First-principles data

* tetragonal CaC₂ [I4/mmm, tetragonal]: BLYP a-axis length 3.959 angstrom, lattice constant c 6.418 angstrom; vs measured: a = 3.88 Å
* orthorhombic Cs₂CuNbSe₄ [Fddd, orthorhombic], cell and ions relaxed in r2SCAN+rVV10: DD-RSH-CAM with spin-orbit coupling calculated smallest direct band-gap energy E_g,dir 3.63 eV
* monoclinic KSi₂P₃ [C2/c, monoclinic], structure from r2SCAN relaxation: G0W0 from PBE calculated smallest direct band-gap energy E_g,dir 1.94 eV
* lawrencite (FeCl₂): PBE0 V/N 25.0 Å3/atom; vs measured: volume 21.91 Å³/atom (diffraction)